(0 1 0)-oriented Sc2MnRh3 surface (Cmmm, orthorhombic), 19.7-Å-thick slab | optB88-vdW | magnetization M 0.72 μ_B/atom
Sc2PdCuAl4 (Amm2, orthorhombic) | r2SCAN+rVV10 | calculated VBM–CBM gap 0.00 eV
hexagonal diamond elemental silicon, Te at a substitutional site (Te_Si), 1/72 substitution | M05 | calculated widest DOS gap near the Fermi level EF 0.854 eV; vs observed: undoped Si (4-layer polytype, P63/mmc): band gap = 1.2 eV (optical transmission)
Ag2Cr2TiSe6 (P-31m, trigonal) | MACE-MPA-0 (machine-learned potential) | lowest q = 0 optical phonon frequency ν_opt (minus sign if imaginary) 26.65 1/cm
HfAuAg (P4/nmm), (100) surface, 10.3 Å film | HSE06 (remark: doubtful) | electronic DOS in a window of about ±0.2 eV centered on the Fermi energy 0.384 states/eV per atom
(0 1 0)-oriented La2Sb surface (Pnma, orthorhombic), 10.1-Å-thick slab | r2SCAN | WF 2.99 eV
Fe2CoAl (F-43m), Si substituting for Al, 1 in 8 | PBEsol+DMFT | largest local d moment surviving at long times in the paramagnet 2.411 Bohr magnetons | largest unscreened (instantaneous) d-shell local moment 2.666 Bohr magnetons
ordered In0.375Ga0.625P (Amm2, orthorhombic), neutral P vacancy (V_P) (site 2 of 5), 32-atom simulation cell | HSE06 (remark: doubtful: the moment doesn't fit the electron count, so bands are partly filled on this k-mesh) | calculated widest DOS gap near the Fermi level EF 0.785 eV | calculated HOMO-LUMO gap 0.000 eV | net spin magnetisation per cell 0.750 Bohr magnetons | highest spin moment of any atom 0.085 Bohr magnetons
Rh2NiSe6 (P-1) | PBEsol | V/N 18.2 Å³ per atom
IrBi2O6 (Pc, monoclinic) | HSE06 | electronic DOS in a window of about ±0.4 eV centered on the Fermi energy 0.301 states/eV per atom
Ba2HgS3 (Pnma, orthorhombic), neutral S vacancy (V_S) (site 2 of 3), 48-atom supercell, elemental reference states | HSE06 | defect formation enthalpy ΔHf 2.04 eV
TaVO5 (P4/nmm, tetragonal), vanadium-site Ge (Ge_V), 1/4 substitution | r2SCAN | substitution energy E_sub 4.87 eV
Pd3Sb2 (Ibam, orthorhombic), neutral native Pd interstitial (Pd_i), 30-atom cell, Pd-rich growth conditions | PET-OMat-S (machine-learned potential) | defect formation enthalpy ΔHf 0.50 eV
ordered Mg2Si0.25Ge0.75O4 (Pm, monoclinic) | PBE0 | calculated VBM–CBM gap 6.41 eV
In4NAs3 (P2_1, monoclinic), In-site Pb (Pb_In) (site 2 of 4), 1/16 substitution | r2SCAN+SOC (remark: doubtful: it includes the strain energy of another functional's geometry) | substitution energy E_sub 0.65 eV
plutonium ditelluride (PuTe2) (P4/nmm, tetragonal) | BEEF-vdW | electronic DOS in a window of about ±0.2 eV centered on the Fermi energy 1.844 states/eV per atom | spin polarization near EF 91.73 % | highest spin moment of any atom 5.248 Bohr magnetons
ordered Hf0.8Zr0.2S0.2Se1.8 (P3m1, trigonal), neutral Hf vacancy (V_Hf) (site 1 of 4), 45-atom simulation cell | LDA (remark: doubtful) | net spin magnetisation per cell 0.034 Bohr magnetons
ordered In0.2Ga0.6Al0.2As0.6Sb0.4 (Cm, monoclinic) | PBEsol | excess enthalpy over a mechanical mixture of R3m Ga4AlAs3Sb2 and R3m In4AlAs3Sb2 6.237 meV/atom
Ba2PbSrO4 (Cmmm, orthorhombic) | PBEsol | ΔEf -2.24 eV atom⁻¹
ScAgGa (P-6m2) | r2SCAN-L | electronic DOS in a window of about ±0.4 eV centered on the Fermi energy 0.608 states/eV per atom
ZrTi3S4Se4 (Cm) | r2SCAN+D3(BJ) | ΔEf -1.50 eV atom⁻¹
Sc2PBi (P6_3/mmc, hexagonal) | r2SCAN | lattice parameter along the a axis 3.925 Å | c lattice constant 13.57 Å | ρ 6.052 g/cm^3 | avg. NN distance rNN 2.758 Å | minimum interatomic distance 2.678 Å
Ti2MoPd (P4/mmm), Cr substituting for Mo, 1 in 8 | r2SCAN | lattice parameter along the a axis 3.154 Å | c lattice constant 6.232 Å | average bond length at the dopant site (8 nearest neighbors) 2.646 Å | per-atom volume change ΔV/V0 -0.817 %
beta-osmium tetraphosphide (P-1, triclinic) | LDA (remark: doubtful: it includes the strain energy of another functional's geometry) | ΔEf -0.46 eV atom⁻¹